First-principles data

r2SCAN meta-GGA gives CsSrI3 [Cmcm] a K0 of 13 GPa.
r2SCAN+U predicts that Cs4Fe3I5O24 [No. 10] has a K0 of 96 GPa.
DFT (PBE) gives GdMoB3 [No. 11] a K0 of 191 GPa.
r2SCAN meta-GGA gives CsAgPdTe2 [No. 10] a K0 of 24 GPa.
DFT (PBE) predicts that LaScS3 [Pnma] has a K0 of 73 GPa.
r2SCAN meta-GGA gives KNaMg2F6 [Fm-3m] a K0 of 79 GPa.
r2SCAN meta-GGA predicts that Cs3TaSnSb4 [P21] has a K0 of 10 GPa.
r2SCAN meta-GGA gives titanium(III) phosphate [No. 141] a K0 of 169 GPa. In the lab, TiPO4 (Cmcm) shows a bulk modulus of 72 GPa (single crystal, room-temperature X-ray diffraction under pressure).